{"compound": "half-Heusler ZrRuSb", "method": "DFT-r2SCAN", "theoretical VBM–CBM gap [eV]": 0.00}
{"compound": "chrysoberyl (beryllium aluminate)", "method": "a fit to the RPA's screening (on r²SCAN's bands)", "screening parameter μ [Å⁻¹]": 1.50}
{"compound": "monoclinic hafnia", "space_group": "P21/c", "method": "DFT-r2SCAN", "modulus of elasticity in shear [GPa]": 103, "E-modulus [GPa]": 265, "expt.": "shear modulus 109.2 GPa (powder, sonic resonance at room temperature), Young's modulus 240 GPa (monoclinic, 298 K)"}
{"compound": "LiRu9", "space_group": "P-3m1", "method": "DFT-r2SCAN", "E_form [eV per atom]": 0.03}
{"compound": "Rb3Nb8O12", "space_group": "I4/mmm", "method": "DFT-r2SCAN", "volumetric mass density [g/cm³]": 5.79, "energy above the convex hull of competing phases [meV/atom]": 52, "E_coh [eV per atom]": 6.14, "Fermi-level density of states [per eV per atom]": 0.24}
{"compound": "Ti5Nb4Pt6B18", "space_group": "P-6m2", "method": "DFT-r2SCAN", "volumetric mass density [g/cm³]": 9.57, "energy above the convex hull of competing phases [meV/atom]": 102, "E_coh [eV per atom]": 6.65, "Fermi-level density of states [per eV per atom]": 0.30}
{"compound": "Bi3CuO6", "space_group": "P2/m", "method": "r²SCANh", "theoretical minimum direct energy gap [eV]": 1.43, "volumetric mass density [g/cm³]": 9.00, "energy above the convex hull of competing phases [meV/atom]": 88}
{"compound": "MnAl31O47F", "space_group": "P1", "method": "DFT-r2SCAN", "modulus of elasticity in shear [GPa]": 153, "E-modulus [GPa]": 380}
{"compound": "BaSc2Te4", "space_group": "Cmcm", "method": "DFT-HSE06", "theoretical VBM–CBM gap [eV]": 0.83}
{"compound": "PdAg2S", "space_group": "Cmcm", "method": "DFT-r2SCAN", "cell volume per atom [Å3/atom]": 17.4}
{"compound": "AgTaMo2S6", "space_group": "Cmc21", "method": "r²SCAN+rVV10", "volumetric mass density [g/cm³]": 5.74, "energy above the convex hull of competing phases [meV/atom]": 15, "E_coh [eV per atom]": 5.14}
{"compound": "RbScTe2", "space_group": "R-3m", "system": "non-spin-polarized", "method": "r²SCAN+rVV10", "E_form [eV per atom]": -1.47}
{"compound": "MgV10Cu7", "space_group": "Amm2", "method": "DFT-r2SCAN", "total magnetic moment per atom [μB per atom]": 0.01}
{"compound": "Sc8NiRuPd5Hg", "space_group": "P4/nmm", "method": "DFT-r2SCAN", "total magnetic moment per atom [μB per atom]": 0.05}
{"compound": "Mg2ZnF6(1 1 0) surface", "space_group": "P42/mnm", "method": "DFT-r2SCAN", "IP [eV]": 8.78}
{"compound": "niobium germanium carbide MAX phase", "space_group": "P63/mmc", "method": "DFT-r2SCAN", "cell volume per atom [Å3/atom]": 14.3}
{"compound": "Co10As3", "space_group": "P63/mmc", "method": "DFT-r2SCAN", "volumetric mass density [g/cm³]": 7.61, "energy above the convex hull of competing phases [meV/atom]": 122, "E_coh [eV per atom]": 4.27, "Fermi-level density of states [per eV per atom]": 0.71}
{"compound": "antifluorite magnesium germanide", "space_group": "Fm-3m", "method": "DFT-r2SCAN", "volumetric mass density [g/cm³]": 3.12, "energy above the convex hull of competing phases [meV/atom]": -101, "E_coh [eV per atom]": 2.79, "expt.": "density 3.09 g/cm³ (cubic)"}
{"compound": "InSiAsO6", "space_group": "P312", "method": "r²SCAN+rVV10", "electron effective mass [m0]": 0.31}
{"compound": "La4Pt9Ga24(1 1 2) surface", "space_group": "C2/m", "method": "DFT-r2SCAN", "WF [eV]": 3.80}
{"compound": "IrOsSbTeSeS", "space_group": "P21", "method": "DFT-HSE06", "theoretical minimum direct energy gap [eV]": 1.54, "theoretical band gap including spin-orbit coupling [eV]": 0.88}
{"compound": "K2SiO3", "space_group": "Cmcm", "method": "DFT-r2SCAN", "E_form [eV per atom]": -2.52, "expt.": "K2SiO3 (phase not stated): formation enthalpy -357.1 kcal/mol (single crystal, 298 K)"}
{"compound": "Cu3VTe3Se", "space_group": "R3m", "method": "DFT-r2SCAN", "E_form [eV per atom]": -0.37}
{"compound": "AlTiO2(AsO4)", "space_group": "C2", "method": "DFT-HSE06", "E_form [eV per atom]": -2.41}